According to WC, cubic PbTiO3 (at 8 GPa) has an atomic volume of 11.6 Å3/atom. Experimentally, PbTiO3 (P4mm) at ambient pressure has a volume of 12.62 Å³/atom (298 K, diffraction). At the r²SCAN+rVV10 level, bcc Al shows an atomic volume of 16.1 Å3/atom. In experiments on Al (Fm-3m), the volume is 16.60 Å³/atom (diffraction). At the GFN1-xTB (tight binding) level, ordered Ga0.2Al0.8P in Imm2 shows an atomic volume of 21.6 Å3/atom. At the r²SCAN level, InSc3O6 in Pm shows an atomic volume of 12.6 Å3/atom. According to r²SCAN, NbTi3O8 in Pmm2 (-2.4% biaxial strain in the (010) plane) has an atomic volume of 17.1 Å3/atom. According to r²SCAN, HgAl2Se4 in Fd-3m has an atomic volume of 23.1 Å3/atom. In the lab, HgAl2Se4 (I-4) shows a volume of 24.99 Å³/atom (diffraction). According to PBE+D3(BJ), LaI2 in I4/mmm has an atomic volume of 34.7 Å3/atom. As measured, it has a volume of 35.81 Å³/atom (diffraction). At the GGA-PBE level, Na6CSe in P-6m2 shows an atomic volume of 23.4 Å3/atom.